First-principles data

According to r2SCAN+rVV10, the Hf5Fe4Pd (101) surface (space group #123) (9.1 Å film) has a calculated E_gap of 0.0 eV.
At the HSE level, a film with its surfaces parallel to the (11-20) planes of Co3Cu (about 7 Å thick ({110} on the underlying cubic axes)) shows a calculated E_gap of 0.0 eV.
At the DFT-LDA level, the Ag4Cu3Al (11-20) surface (space group #160) (5.6 Å film) shows a calculated E_gap of 0.0 eV.
According to WC, HAlTeO5 (space group #15) has a calculated E_gap of 1.6 eV.
At the DFT-LDA level, the MAX-phase Ti2GaC (10-10) surface (13.2 Å film) shows a calculated E_gap of 0.0 eV.
At the HISS level, the BaCdOS (11-20) surface (space group #186) (10.4 Å film) shows a calculated E_gap of 3.7 eV.
At the HSE level, the K2CdGeSe4 (100) surface (space group #82) (11.3 Å film) shows a calculated E_gap of 2.5 eV.
At the DFT-LDA level, the KMg2Cd2As3 (11-20) surface (space group #166) (11.0 Å film) shows a calculated E_gap of 0.6 eV.
At the GW (G₀W₀@r2SCAN) level, InGa3Al4N6P2 (space group #8) shows a calculated E_gap of 0.8 eV.
According to HSE, Cu2HfSe2S (space group #11) has a calculated E_gap of 1.2 eV.
At the HSE12s level, CaRuCoAs2 (space group I-4m2) shows a calculated E_gap of 0.0 eV.
According to HSE06+D3, ZrNAt (space group #59) has a calculated E_gap of 1.6 eV.
According to HISS, a film with its surfaces parallel to the (110) planes of PdAuIn2 (about 12 Å thick, with Cu for the outermost In) has a calculated E_gap of 0.0 eV.
According to HSE, MnPdTe2 (space group R3m) has a calculated E_gap of 0.0 eV.
According to GGA-PBEsol, CaPtGeSi2 (space group #107) has a calculated E_gap of 0.0 eV.
According to r2SCAN+SOC, Cd2Hg2ZnS5 (space group #8) has a calculated E_gap of 0.8 eV.
At the HSE level, the CoAl5 (10-10) surface (space group #164) (12.1 Å film) shows a calculated E_gap of 0.0 eV.
According to GGA-PBEsol, the LaRuSn (001) surface (space group #12) (5.0 Å film) has a calculated E_gap of 0.0 eV.
According to GGA-PBEsol, the Ta2W (0001) surface (space group #164) (8.5 Å film) has a calculated E_gap of 0.0 eV.
According to HSE, a film with its surfaces parallel to the (001) planes of Au5Zn2Ga2 (about 10 Å thick (on the ordered crystal's own axes), with Pt for the outermost Au) has a calculated E_gap of 0.0 eV.
At the BEEF-vdW level, Ba2Ag2Cu2Se3S (space group #8) shows a calculated E_gap of 1.3 eV.
At the PBEsol+DMFT level, VMo2O8 (space group #164) shows a calculated E_gap of 0.0 eV.
According to HISS, a film with its surfaces parallel to the (10-10) planes of Na3Sr3Sb2Bi (about 14 Å thick (on the ordered crystal's own axes), with Eu for the outermost Sr) has a calculated E_gap of 1.1 eV.
According to r2SCAN+D3(BJ), Mo3VSe5Te3 (space group #6) has a calculated E_gap of 0.0 eV.
At the r²SCAN level, ZrTaPtGe2 (space group #8) shows a calculated E_gap of 0.0 eV.
When bulk Be2Ru (phase not stated) is measured, the band gap is 0 eV (a metal, no gap). At the DFT-LDA level, the (10-10) surface of Be2Ru (space group P63/mmc) (3.7 Å film) shows a calculated E_gap of 0.0 eV.
At the r²SCAN level, KIrF6 (space group R-3m) shows a calculated E_gap of 0.3 eV.
According to mBEEF, Ti5NbC2As2 (space group #38) has a calculated E_gap of 0.0 eV.
At the sX-LDA level, a nanosheet of ZnTeMoO6 (space group #18) (2 layers) shows a calculated E_gap of 4.0 eV.
According to HSE, the Cd2HgSSe2 (100) surface (space group #36) (12.8 Å film) has a calculated E_gap of 1.8 eV.
As measured, GaP0.40Sb0.60 (alloy, zinc blende, F-43m) has a band gap of 1.04 eV (film, 300 K, spectroscopic ellipsometry). At the sX-LDA level, Ga5P2Sb3 (space group #44) shows a calculated E_gap of 0.4 eV.
According to B1WC, Cs2SnBr2I2 (space group #139) has a calculated E_gap of 1.9 eV.